Simulation summary

Formula & Symmetry & Method & Remark & Calculated energy band gap [eV] & experiment \\
\hline
monoclinic NbSeSCl2 & No. 12 & r2SCAN+rVV10 & - & 1.27 & - \\
rhombohedral SmNaS2 & No. 166 & DD-r2SCANH & 4f levels left out & 3.77 & - \\
NbGeH & P-6m2 & HSE06 hybrid DFT & - & 0.00 & - \\
tetragonal AlZn2CuTe4 & No. 121 & an optimally tuned hybrid with spin-orbit coupling & - & 2.35 & - \\
monoclinic Ta2Zn3O8 & No. 15 & r2SCAN0 & - & 6.64 & band gap = 4.5 eV (powder, UV-Vis diffuse reflectance) \\
Mg3Te2S & Cc & r2SCAN+rVV10 & - & 2.93 & - \\
monoclinic Ga2LiNaSi4O12 & No. 5 & r2SCAN meta-GGA & - & 5.34 & - \\
trigonal HfZnN2 & No. 156 & r2SCANh & - & 3.32 & - \\
tetragonal Bi2Ca2Ba2S & No. 139 & HSE06 hybrid DFT & - & 1.02 & - \\
KAlH2 & Cmcm & HSE06 hybrid DFT & - & 1.77 & - \\
cubic VMg6O8 & No. 225 & HSE06 hybrid DFT & - & 2.95 & - \\
CoSO4 & Cmcm & HSE06 hybrid DFT & - & 4.85 & - \\